## tetragonal Sn2HfZrO6 in P4mm, #99
DFT (PBEsol) results
calculated energy band gap: 1.29 eV

## WMoS3Se in P3m1
DFT-LDA results
calculated energy band gap: 0.72 eV

## In5Ga3Se6S2 in P3m1, +1.6% uniaxial strain along [0001], other dimensions held
r2SCAN+rVV10 results
calculated energy band gap: 0.99 eV

## rhombohedral Bi3SbSe6 in R-3m, #166
optB86b-vdW results
remark: doubtful: the gap is so narrow that the bands may be crossed or inverted
calculated energy band gap: 0.06 eV

## orthorhombic In4GaP4As in Imm2, #44
DFT (PBE) results
calculated energy band gap: 0.27 eV

## orthorhombic Cd2SnZnO4 in Pmm2, #25, -1.5% uniaxial strain along [001]
HSE06@PBE results
calculated energy band gap: 1.42 eV

## cubic SrZrO3 in Pm-3m
DFT-LDA results
calculated energy band gap: 3.33 eV

## CsTlCl3 in Fm-3m, -3% biaxial strain in the (001) plane, other dimensions held
DFT (PBEsol) results
calculated energy band gap: 0.29 eV
experiment: unstrained CsTlCl3 (double perovskite): band gap = 2.5 eV (indirect)

## trigonal MgCd5Se6 in P3m1, #156
HSE06@PBE results
calculated energy band gap: 1.64 eV

## rocksalt KF
PW91 results
calculated energy band gap: 6.06 eV
experiment: band gap = 10.7 eV (rocksalt)

## orthorhombic CuGaO2 in Cmmm, #65, started as Cmmm (form 1)
PBE+D3(BJ) results
calculated energy band gap: 0.00 eV
experiment: CuGaO2 (Pna21): band gap = 1.47 eV (powder, diffuse reflectance absorption edge)

## parascandolaite (KMgF3), +3% biaxial strain in the (001) plane, other dimensions held
GW (G0W0@LDA) results
calculated energy band gap: 11.21 eV